We ran PBEsol on GaAlSb2 (R3m) (-1.5% uniaxial strain along [11-20]) (remark: doubtful: the gap is so narrow that the bands may be inverted) and found that its harmonic mean of the directional hole effective masses is 0.068 m0.

When tetragonal lead titanate (P4mm) (under 16 GPa pressure) is calculated with LDA, the cell volume per atom is 11.0 Å^3/atom. In the lab, PbTiO3 (P4mm) at ambient pressure shows a volume of 12.63 Å³/atom (diffraction).

When CuAu-ordered GaAlN2 (P-4m2) is calculated with PBEsol, the total energy with respect to the C2/m structure is -168.6 meV per atom.

We ran PBEsol on orthorhombic RbY2CuS4 (Cmcm) and found that its ΔHf is -1.73 eV/atom.

We ran HSEsol on tetragonal Sc3AlN4 (I4/mmm) and found that its calculated energy gap is 1.36 eV.

We ran SevenNet-0 (machine-learned potential) on rhombohedral TiSiC2 (R3m) and found that its bulk modulus is 191 GPa.

We ran PBE+D3(BJ) on CdI2-type titanium ditelluride and found that its cell volume per atom is 25.1 Å^3/atom. Measurements on TiTe2 (P-3m1) find a volume of 26.76 Å³/atom (diffraction).

When tetragonal HfSn3O8 (P-42m) is calculated with r2SCAN, the harmonic mean of the directional hole effective masses is 1.308 m0.

When trigonal Ga2InN3 (P-3m1) is calculated with PBE, the cell volume per atom is 10.8 Å^3/atom.

We ran PBEsol on monoclinic In5Al2N7 (C2) ((001)-plane biaxial strain: -0.8%) and found that its cell volume per atom is 13.7 Å^3/atom.

We ran PBEsol+D3(BJ) on trigonal CaZn2P2 (P-3m1) (under uniaxial strain of -3% in the [0001] direction, other dimensions fixed) and found that its strain energy is 7.799 meV per atom and its uniaxial stress (tension positive) is -4.452 GPa.

We ran SevenNet-0 (machine-learned potential) on orthorhombic Hg3Ag3P2 (Pmmm) (remark: without LO-TO splitting) and found that its highest phonon wavenumber at q = 0 (without LO–TO splitting) is 355 cm-1.

When H2ZnSiO4 (Pm) is calculated with MACE-MPA-0 (machine-learned potential), the G_VRH is 78.62 GPa, the polycrystalline Young's modulus (Hill) is 189.7 GPa, the Poisson's ratio (Voigt–Reuss–Hill average) is 0.206, the polycrystalline P-wave velocity is 7.078 km/s, the speed of sound (shear waves, polycrystal) is 4.306 km/s and the Debye temperature ΘD from the average sound velocity is 713.9 K.

When trigonal Al2PAs (P3m1) ((11-20)-plane biaxial strain: -3%) is calculated with PBE+D3, the effective mass of electrons is 0.34 m0.

When trigonal HfTa2C2Si (P3m1) is calculated with PET-OMat-S (machine-learned potential), the lowest q = 0 optical phonon frequency ν_opt (minus sign if imaginary) is 79.32 cm-1.

When GeSi2C2Sn (Imm2) (at 9 GPa) is calculated with r2SCAN, the longest C–X distance (X = first-shell neighbor) is 1.979 Å and the ΔV/V0 is -5.956 %.